Calculated properties

Within DFT (PBE), CaNi2Ga9 (P6/mmm) is found to have an E_form of -0.3 eV/atom. Pr4Mn3Ge16 (P4/mmm) was studied in DFT (PBE), where its E_form equals -0.3 eV/atom. RuCoNiGe6 (P3m1) was studied in DFT (r2SCAN), where its E_form equals -0.1 eV/atom. Within DFT (PBE), Si8C7Ge (Pm) is found to have an E_form of 0.0 eV/atom. Within PET-OMAD-S (machine-learned potential), Pb2SnS2Se (P3m1) is found to have an E_form of -0.5 eV/atom. Within MACE-MPA-0 (machine-learned potential), Pb5S2SeTe2 (I4mm) is found to have an E_form of -0.5 eV/atom. Within DFT (PBEsol), NaGaOS (P3m1) is found to have an E_form of -0.9 eV/atom. Within DFT (PBEsol), KBiHf2O6 (Amm2) (started as Amm2) is found to have an E_form of -2.8 eV/atom. NbTi3Si4 (Pmmm) was studied in DFT (PBE), where its E_form equals -0.5 eV/atom. Within PBE+D3(BJ), AlPNAs (P-6m2) is found to have an E_form of 0.6 eV/atom. Within DFT (r2SCAN), YGdCuO4 (Cmcm) (remark: doubtful: it includes the strain energy of another functional's geometry) is found to have an E_form of -2.9 eV/atom. Within PET-OMat-S (machine-learned potential), AlGaAs2 (Cm) (Cm order with 56% unlike pairs) is found to have an E_form of -0.4 eV/atom. SnS2 (I-42d) was studied in DFT (r2SCAN), where its E_form equals -0.4 eV/atom. Experimentally, SnS2 (P-3m1) has a formation enthalpy of -153 kJ/mol. Within PBE+D3(BJ), InBNP (R3m) is found to have an E_form of -0.2 eV/atom. ordered Ge0.5Si0.5O2 (P-3m1) was studied in SCAN (remark: doubtful: it includes the strain energy of another functional's geometry), where its E_form equals -2.3 eV/atom. Within MACE-MPA-0+D3(BJ) (machine-learned potential), La2Ag2Ge3O10 (I4/mmm) is found to have an E_form of -2.1 eV/atom. InGaAl2O6 (R3) was studied in DFT (PBEsol), where its E_form equals -2.4 eV/atom. Within DFT (PBE), TiBiAl2O6 (R3) (remark: doubtful: it includes the strain energy of another functional's geometry) is found to have an E_form of -2.4 eV/atom. Within PET-MAD-S 1.6 (machine-learned potential), InSb (P4/nmm) (remark: doubtful: it includes the strain energy of another functional's geometry) is found to have an E_form of 0.0 eV/atom. In the lab, InSb (zincblende, F-43m) shows a formation enthalpy of -30.5 kJ/mol (300 K). In3P2As (C222) was studied in PET-MAD-S 1.6 (machine-learned potential), where its E_form equals -0.4 eV/atom. Within DFT (PBEsol), AgIn (R-3m) is found to have an E_form of 0.0 eV/atom. Within DFT (LDA), GeF2 (Pnma) (remark: doubtful: it includes the strain energy of another functional's geometry) is found to have an E_form of -2.2 eV/atom. In experiments on GeF2 (P212121), the formation enthalpy is -157.35 kcal/mol (298 K). Within SevenNet-l3i5 (machine-learned potential), Ba2BiTaO6 (I4/m) is found to have an E_form of -2.5 eV/atom. Within DFT (LDA), ScAlGeO (R-3m) (remark: doubtful: it includes the strain energy of another functional's geometry) is found to have an E_form of -1.6 eV/atom. Within SCAN, YAlO3 (R32) is found to have an E_form of -3.5 eV/atom. When YAlO3 (perovskite, Pnma) is measured, the formation enthalpy is -1813.4 kJ/mol (298 K). Within PET-MAD-S 1.6 (machine-learned potential), Sn3Ge2Si (Cm) is found to have an E_form of 0.1 eV/atom. Within SevenNet-0 (machine-learned potential), HfZrO4 (Pban) is found to have an E_form of -3.4 eV/atom. W2VSi3 (Cm) was studied in PET-OMAD-S (machine-learned potential), where its E_form equals -0.3 eV/atom. Cd5ZnS5Se (P2) was studied in r²SCAN+rVV10 (remark: doubtful: it includes the strain energy of another functional's geometry), where its E_form equals -0.8 eV/atom. Mn3B2HfO8 (Pmc21) was studied in PBE+U, where its E_form equals -2.8 eV/atom. Within revPBE, Sc2GeSiO7 (Cm) (remark: doubtful: it includes the strain energy of another functional's geometry) is found to have an E_form of -2.6 eV/atom. Within DFT (PBEsol), GaAl2As2Bi (P3m1) is found to have an E_form of -0.2 eV/atom.